| formula | space group | case | theory | remark | static k value | measured |
|---|---|---|---|---|---|---|
| NaN3 | R-3m | - | DFT (PBEsol) | - | 5 | static permittivity 6.4 |
| BaMgPH | #186 | - | DFT (PBEsol) | - | 13 | - |
| CdZnSnSe<sub>4</sub> | #82 | -1% biaxial strain in the (001) plane | r2SCAN meta-GGA | - | 10 | - |
| MgCd₂AsClI₂ | Pm, #6 | - | DFT (PBEsol) | doubtful | 9 | - |
| MgCdO<sub>2</sub> | #160 | - | DFT (PBEsol) | doubtful | 9 | - |
| K<sub>5</sub>AuI<sub>4</sub> | #12 | - | r2SCAN meta-GGA | - | 5 | - |
| coesite (SiO2) | C2/c | -1.2% biaxial strain in the (100) plane | DFT (PBEsol) | - | 5 | unstrained SiO2 (phase not stated): static permittivity 4 (298 K) |
| Sr<sub>2</sub>LaAgF<sub>8</sub> | #139 | on the lattice of Ca2LaAgF8 | r2SCAN meta-GGA | - | 6 | - |
| NaHClBr | #8 | +1.5% biaxial strain in the (100) plane | DFT (PBEsol) | - | 8 | - |
| MgAg<sub>2</sub>SiS<sub>4</sub> | #82 | - | DFT (PBEsol) | - | 8 | - |
| ZnCdH<sub>2</sub>O<sub>2</sub>F<sub>2</sub> | #6 | - | r2SCAN+D3(BJ)-ATM | - | 9 | - |
| rhombohedral potassium niobate | #160 | -1% biaxial strain in the (11-20) plane | r2SCAN meta-GGA | - | 43 | unstrained KNbO3 (Amm2): static permittivity 1000 (single crystal, component paired with r42) |
| B8 barium oxide | - | +1.2% uniaxial strain along [1-100] | r2SCAN meta-GGA | - | 24 | unstrained BaO (Fm-3m): static permittivity 34 (at 248 and 333 K, 600 MHz) |
| MgCdSe<sub>2</sub> | #115 | -1.5% biaxial strain in the (100) plane | DFT (PBEsol) | doubtful | 9 | - |
| LuTaO<sub>4</sub> (lutetium tantalate) | #88 | - | r2SCAN meta-GGA | - | 22 | LuTaO4 (M'-type fergusonite, P2/a, P2/c): static permittivity 16.2 (ceramic, 300 K, infrared reflectivity fit) |
| spinel magnesium orthosilicate | - | +1% biaxial strain in the (110) plane | r2SCAN meta-GGA | - | 8 | unstrained Mg2SiO4 (forsterite, Pnma): static permittivity 6.2 (298 K) |
| SrAgAsO4 | Cmcm | - | r2SCAN+D4 | - | 10 | - |
| SrCa<sub>2</sub>SSe<sub>2</sub> | #71 | -3.6% biaxial strain in the (001) plane | r2SCAN meta-GGA | - | 11 | - |
| LuScAs2O8 | I-4m2 | +4.5% shear strain between [001] and [100] | r2SCAN meta-GGA | - | 12 | - |
| Mg<sub>3</sub>CdS<sub>3</sub>Se | #8 | - | r2SCAN meta-GGA | - | 7 | - |
| Ca2LaTaO6 | R-3 | +1.6% biaxial strain in the (0001) plane, other dimensions held | DFT (PBEsol) | - | 32 | unstrained Ca(La0.5Ta0.5)O3 (alloy, perovskite, P21/c): static permittivity 23 (ceramic, microwave frequency) |
| Ba<sub>2</sub>ZnO<sub>2</sub>Cl<sub>2</sub> | #12 | - | DFT (PBEsol) | - | 12 | - |
| La<sub>2</sub>ZnPtO<sub>6</sub> | #148 | - | r2SCAN meta-GGA | - | 27 | - |
| CaAuF<sub>5</sub> | #2 | - | DFT (PBEsol) | - | 6 | - |
| Al<sub>2</sub>Te<sub>3</sub> (aluminum telluride) | #9 | at 1.5 GPa | DFT (PBEsol) | - | 12 | - |
| CaCdZnO<sub>3</sub> | #11 | - | DFT (PBEsol) | doubtful: two programs disagree under PBEsol | 24 | - |
| RbHS (rubidium hydrosulfide) | #63 | +1% biaxial strain in the (001) plane | DFT (PBEsol) | - | 7 | - |
| Ca<sub>2</sub>AgAuO<sub>4</sub> | #12 | - | r2SCAN meta-GGA | - | 16 | - |
| InScAl<sub>3</sub>N<sub>5</sub> | #160 | +2.4% uniaxial strain along [0001], other dimensions held | r2SCAN meta-GGA | - | 10 | - |
| Mg2CdZnO4 | R3m | - | r2SCAN meta-GGA | - | 15 | - |
| Rb<sub>4</sub>I<sub>3</sub>BrF<sub>4</sub> | #38 | - | DFT (PBEsol) | - | 9 | - |
| chalcopyrite zinc silicon nitride | - | +1% biaxial strain in the (110) plane | r2SCAN meta-GGA | - | 9 | - |